Calculated properties

- Pt2Nb (space group Immm, orthorhombic), Ga(Pt) center, site fraction 1/18: GGA-PBEsol density of states within about 0.4 eV of the Fermi level 0.526 states/eV per atom
- Rh5W (space group P-62m, hexagonal), neutral V(Rh) center (next to 9 Rh and 3 W), in the tungsten-rich limit, using a cell of 36 atoms: HSE06 hybrid DFT (remark: doubtful: it includes the strain energy of another functional's geometry) defect formation energy 1.57 eV
- CuNi4Ti (space group F-43m, cubic): MN12-L density of states within about 0.4 eV of the Fermi level 0.625 states/eV per atom
- VLaO3, (100) thin film, thickness ≈ 8 Å, Se substituted for the outermost O: HSE06 hybrid DFT ionization potential 6.71 eV
- Sn2Mg2GeO8 (space group C2, monoclinic): MS2 (remark: doubtful: it includes the strain energy of another functional's geometry) energy of mixing from Mg2Ge3O8 and Mg2Sn3O8 in the C2/m structure 16.16 meV/atom
- Be2Si2P3As (space group C2), Sb substituting for As, 1 in 6: r2SCAN meta-GGA substitution energy 1.13 eV
- LaFeCN (space group P4/nmm): GGA-PBEsol volume 11.9 Å³ per atom
- Sr2AsCl (space group R-3m, rhombohedral): HSE06 hybrid DFT energy of formation -1.83 eV per atom
- Y8As3Te4Se (space group R-3m, rhombohedral), neutral V(Te) center (site 2 of 2), supercell of 32 atoms: HSE06 hybrid DFT density of states within about 0.4 eV of the Fermi level 0.348 states/eV per atom
- RhSc4Mg3 (space group P4/mmm, tetragonal), (110) surface, 6.9 Å thick: HSE06 hybrid DFT (remark: doubtful) spin polarisation near the Fermi level 7.56 %, largest spin moment on one atom 0.273 μB
- AgC4N3 (space group Ima2), Ge substituting for C (site 3 of 3), 1 in 32: HSE06+D3(BJ) calculated widest gap near the Fermi level 2.023 eV, calculated gap between filled and empty levels 1.665 eV
- Ti2HfC3 (space group I4/mmm, tetragonal), neutral V(Hf) center, supercell size: 30 atoms, reference: pure elements: HSE06 hybrid DFT (remark: doubtful: it includes the strain energy of another functional's geometry) defect formation energy 10.30 eV
- SnPd4Y2 (space group R-3m, rhombohedral), (10-11) surface, 7.7 Å thick: GGA-PBEsol density of states within about 0.2 eV of the Fermi level 0.550 states/eV per atom
- CaTeO4 (space group I4_1/a, tetragonal), neutral Ca(i) center, supercell size: 24 atoms, reference: pure elements: MACE-MPA-0 (machine-learned potential) defect formation energy -2.82 eV
- marcasite-type NiAs2: PET-OMat-S (machine-learned potential) volume 16.6 Å³ per atom [lab value: volume = 16.29 Å³/atom (diffraction)]
- Sr2CuO2Cl (space group R-3m), F substituting for O, 1 in 8: r2SCAN meta-GGA substitution energy 0.64 eV
- YAu4 (space group C2/m), (110) surface, 10.6 Å film: rMS-RPBEl density of states within about 0.2 eV of the Fermi level 0.369 states/eV per atom
- Cu2TeSe3 (space group Cc), (010) surface, 11.4 Å film: r2SCAN meta-GGA electron affinity 4.55 eV
- Bi2Pd3S2 (space group I2_13, cubic), neutral Bi(i) center, supercell of 28 atoms: SCAN+rVV10 density of states within about 0.4 eV of the Fermi level 0.346 states/eV per atom
- Mg8AuAl2 (space group Immm): GGA-PBEsol elastic Debye temperature 278.7 K
- Co8Sn (space group I4/mmm), (100) surface, 11.3 Å film: r²SCAN+rVV10 (remark: doubtful: it includes the strain energy of another functional's geometry) surface energy 2.68 J/m²
- Hf2CuSi4 (space group Cmcm), (001) surface, 5.5 Å film: HISS (remark: doubtful) density of states within about 0.2 eV of the Fermi level 0.423 states/eV per atom
- Nb5Te4 (space group I4/m), (110) surface, 14.5 Å film: SOGGA (remark: doubtful: it includes the strain energy of another functional's geometry) surface energy 0.56 J/m²
- SrZn2F6 (space group P-31m): GGA-PBEsol static permittivity 7.7
- Sc3CoIn3Ge2 (space group P-62m), (10-10) surface, 6.1 Å film: DFT-LDA (remark: doubtful: it includes the strain energy of another functional's geometry) surface energy 1.25 J/m²
- CdAg2SiSSe3 (space group Cm, monoclinic), (010) surface, 8.2 Å thick: r²SCAN+D3(BJ)-ATM ionization potential 5.98 eV
- Na2H4AlO4Cl (space group P4/nmm, tetragonal), neutral Na(Al) center, supercell size: 48 atoms, reference: pure elements: GGA-PBEsol defect formation energy 9.14 eV
- VGeO4 (space group I4_1md, tetragonal), (110) surface, 4.4 Å thick: r2SCAN meta-GGA surface energy 1.19 J/m²
- Pb2Sn2Au2Sr3 (space group Cm, monoclinic): HSE06 hybrid DFT calculated band gap 0.00 eV
- Zn3Au2Sc2, (100) thin film, thickness: approx. 9 Å, indexing: ordered cell, substitution: Pt for outermost Au: r2SCAN meta-GGA density of states within about 0.2 eV of the Fermi level 0.520 states/eV per atom
- Cd4HgSeTe4 (space group Cm): GGA-PBEsol (remark: doubtful: it relaxed to a cell whose proportions differ from the given one's by over 8%) bulk modulus 43 GPa
- Gd2Ge2O7 (space group C2/m, monoclinic), (110) surface, 5.5 Å thick: GGA-PBEsol net moment 1.27 μB per atom